First-principles data

Formula, Symmetry, System, Method, Remark, Result, experiment
TaPd5Zn4, P4/mmm, "(110) surface, 6.0 Å film", r2SCAN meta-GGA, -, average nearest-neighbor distance 2.625 Å; film thickness (nucleus to nucleus) 4.205 Å; minimum interatomic distance 2.583 Å, -
AuCuSnBi, "P3m1, trigonal", -, PET-MAD-S 1.6 (machine-learned potential), -, cell volume per atom 22.1 Å^3/atom, -
MgPd5Ag4, "P4/mmm, tetragonal", -, rMS-RPBEl, -, DOS within ~0.2 eV of EF 0.291 states/eV per atom, -
Ti3PtSi4, Pm, -, r2SCAN meta-GGA, -, DOS within ~0.4 eV of EF 0.559 states/eV per atom, -
InGaBP3, "Imm2, orthorhombic", "neutral In interstitial (In(i)), 30-atom host supercell, chemical potentials taken from the elemental phases", DFT (PBEsol), "doubtful: the cell, or its vacuum, may be too small for this result", formation energy 1.46 eV, -
SnZrCl6, R-3, "neutral Sn vacancy, 32-atom cell, from the pure elements", r2SCAN meta-GGA, doubtful: it includes the strain energy of another functional's geometry, formation energy 3.26 eV, -
Ca3YHf2As6(010), "C2/m, monoclinic", slab thickness = 5.9 Å, MACE-MPA-0 (machine-learned potential), -, surface energy 1.03 J m⁻², -
Ag2PdO2, "C2/m, monoclinic", -, DFT (PBEsol), -, cell volume per atom 13.2 Å^3/atom, Ag2PdO2 (Immm): volume = 13.56 Å³/atom (diffraction)